First-principles data

When perovskite TiYO3 (Pnma) is calculated with hybrid DFT (HSE06), the clamped-ion dielectric permittivity ε(∞) is 4.81, the refractive index n is 2.19, the double refraction is 0.072, the normal-incidence reflectance below the band gap is 0.140 and the electronic polarizability volume is 7.76 Å³ per formula unit. Experimentally, it has an electronic permittivity of 3.5 (along c, 25 K, far-infrared ellipsometry).
We ran r2SCAN and r2SCAN+rVV10 on the lanthanum aluminum sulfide La3AlS6 (Cmc21) and found that its clamped-ion dielectric permittivity ε(∞) is 5.54, its ionic part of the relative permittivity is 7.24, its refractive index n is 2.35, its double refraction is 0.048, its normal-incidence reflectance below the band gap is 0.163 and its electronic polarizability volume is 37.2 Å³ per formula unit.
When Ba2VO9P2 (C2/c) is calculated with r2SCAN+U and HSE06, the clamped-ion dielectric permittivity ε(∞) is 2.81, the ionic part of the relative permittivity is 5.78, the refractive index n is 1.68, the double refraction is 0.037, the normal-incidence reflectance below the band gap is 0.064 and the electronic polarizability volume is 19.2 Å³ per formula unit.
When the scandium niobium cobalt antimonide ScNbCo2Sb2 (Pmn21) is calculated with DFT (r2SCAN), the clamped-ion dielectric permittivity ε(∞) is 17.9, the ionic part of the relative permittivity is 9.50, the refractive index n is 4.23, the double refraction is 0.009, the normal-incidence reflectance below the band gap is 0.381 and the electronic polarizability volume is 21.7 Å³ per formula unit.
We ran hybrid DFT (HSE06) on Cd2ZnSe2S (Cmc21) and found that its clamped-ion dielectric permittivity ε(∞) is 5.73, its refractive index n is 2.39, its double refraction is 0.017, its normal-incidence reflectance below the band gap is 0.169 and its electronic polarizability volume is 21.9 Å³ per formula unit.
When CaYCuS3 (Cmcm) is calculated with DFT (r2SCAN), the clamped-ion dielectric permittivity ε(∞) is 6.27, the ionic part of the relative permittivity is 9.25, the refractive index n is 2.50, the double refraction is 0.161, the normal-incidence reflectance below the band gap is 0.184 and the electronic polarizability volume is 18.8 Å³ per formula unit.
We ran DFT (r2SCAN) on Ba7SnB6O18 (R-3) and found that its clamped-ion dielectric permittivity ε(∞) is 3.11, its ionic part of the relative permittivity is 8.39, its refractive index n is 1.76, its double refraction is 0.006, its normal-incidence reflectance below the band gap is 0.076 and its electronic polarizability volume is 46.9 Å³ per formula unit.
When MnAl2Sb2P6O24 (R-3) is calculated with r2SCAN+U and HSE06, the clamped-ion dielectric permittivity ε(∞) is 2.69, the ionic part of the relative permittivity is 4.59, the refractive index n is 1.64, the double refraction is 0.019, the normal-incidence reflectance below the band gap is 0.059 and the electronic polarizability volume is 36.5 Å³ per formula unit.
We ran DFT (r2SCAN) on Tb3WO9B (P63) and found that its clamped-ion dielectric permittivity ε(∞) is 4.13, its ionic part of the relative permittivity is 10.6, its refractive index n is 2.03, its double refraction is 0.027, its normal-incidence reflectance below the band gap is 0.116 and its electronic polarizability volume is 20.3 Å³ per formula unit.
When the lead zirconium titanium oxide Pb2ZrTiO6 (R3m) is calculated with hybrid DFT (HSE06), the clamped-ion dielectric permittivity ε(∞) is 5.65, the refractive index n is 2.38, the double refraction is 0.078, the normal-incidence reflectance below the band gap is 0.166 and the electronic polarizability volume is 19.6 Å³ per formula unit. In the lab, PbZr0.5Ti0.5O3 (alloy, P4mm) shows a refractive index of 2.54 (film, ellipsometry at 633 nm). In the lab, PbZr0.5Ti0.5O3 (perovskite, P4mm) shows an electronic permittivity of 5.64 (film, spectroscopic ellipsometry).
When the rubidium lead chloride Rb3PbCl5 (Pnma) is calculated with hybrid DFT (HSE06), the clamped-ion dielectric permittivity ε(∞) is 2.85, the refractive index n is 1.69, the double refraction is 0.007, the normal-incidence reflectance below the band gap is 0.066 and the electronic polarizability volume is 25.2 Å³ per formula unit.
We ran DFT (r2SCAN) on monoclinic NaSbS2 and found that its clamped-ion dielectric permittivity ε(∞) is 6.84, its ionic part of the relative permittivity is 17.2, its refractive index n is 2.62, its double refraction is 0.583, its normal-incidence reflectance below the band gap is 0.200 and its electronic polarizability volume is 15.4 Å³ per formula unit.